Calculated properties

L12 ScPd3 | r2SCAN | resistivity ρ at 300 K 11.3 μΩ-cm
cubic BAs (F-43m), +1.6% biaxial strain in the (111) plane | PBE0 | calculated Eg^dir 4.626 eV [experimental value: unstrained BAs (zinc blende, F-43m): smallest direct gap 4.12 eV (300 K, spectroscopic ellipsometry)]
MgZnO2 (P4/mmm), +1.6% biaxial strain in the (110) plane | PET-MAD-S 1.6 (machine-learned potential) | strain energy Es 4.107 meV atom⁻¹ | average in-plane stress (σxx + σyy)/2 (tensile > 0) 4.138 GPa
B19 WIr (Pmma), (001) plane strained biaxially by +0.75% | PBE | volume per atom 15.3 Å³/atom [experimental value: unstrained WIr (Pmma): volume 14.78 Å³/atom (diffraction)]
δ′-NbN, (0001) plane strained biaxially by -1.2% | PET-MAD-S 1.6 (machine-learned potential) | strain energy Es 6.104 meV atom⁻¹ | average in-plane stress (σxx + σyy)/2 (tensile > 0) -7.868 GPa
antifluorite Na2Te, (001) plane strained biaxially by -0.8% | GLLB-SC | orientationally averaged effective hole mass (harmonic average) 0.838 m_e
CaPt5 (P6/mmm) | PBEsol | electronic DOS in a window of about ±0.2 eV centered on the Fermi energy 0.573 states/eV per atom | unscreened plasma energy averaged over polarisation directions 5.042 eV | intraband plasma energy for polarisation parallel to the basal plane 4.683 eV | c-axis Drude plasma frequency 5.692 eV | directionally averaged resistivity–mean free path product 11.68 10⁻¹⁶ Ω m² | in-plane ρλ product 14.18 10⁻¹⁶ Ω m²
Ag2PtCl6 (Fm-3m) | WC | ΔEf -0.41 eV per atom
NbVSi (P3m1) | r2SCAN | volume per atom 16.0 Å³/atom
LiAl3 (Pm-3m), same cell size and shape as RhAl3 | PBEsol | average nearest-neighbour interatomic distance 2.718 Å | average distance from the Li site to its 12 nearest neighbors 2.718 Å
3R-CuInO2 | PBEsol | Hill-averaged shear modulus GH 36.55 GPa | Hill-averaged Young's modulus 100.6 GPa | C11 178.5 GPa | C12 79.58 GPa | C13 108.9 GPa
ScAlN2 (R-3m), (0001) plane strained biaxially by +0.8% | PET-OMAD-S+D3(BJ) (machine-learned potential) | volume per atom 9.6 Å³/atom
fluorite-type AuIn2 | PBE | bulk modulus 53 GPa
LuRu2Si2 (I4/mmm) | PBE | electronic DOS in a window of about ±0.2 eV centered on the Fermi energy 0.514 states/eV per atom
Ag2AuGe (F-43m) | PET-OMat-S (machine-learned potential) | ΔEf 0.04 eV per atom
rock-salt SnAs (Fm-3m), under 4.5 GPa | PET-MAD-S 1.6 (machine-learned potential) | volume per atom 22.5 Å³/atom